compound, space group, case, method, remark, result, experiment
CdCaSi, Cmcm, -, DFT (r2SCAN), -, cell length a 4.484 Å; cell parameter along the b axis 7.759 Å; c-axis length 8.107 Å; crystal density 4.252 g/cm^3; mean NN distance 2.820 Å; average distance from Cd to its 3 nearest neighbors 2.588 Å, -
CdPb4STe4, R-3m, -, hybrid DFT (HSE06), without LO-TO splitting, highest-frequency Γ mode without LO–TO splitting 190 cm⁻¹, -
Mg2HgZn2Se5, I-4m2, at 1 GPa, r2SCAN+D4+SOC, -, average volume per atom 24.7 Å³ per atom, -
L12 PtFe3, Pm-3m, -2.4% (110) biaxial strain, DFT (PBEsol), -, average volume per atom 12.1 Å³ per atom, unstrained PtFe3 (Pm-3m): volume 12.97 Å³/atom (diffraction)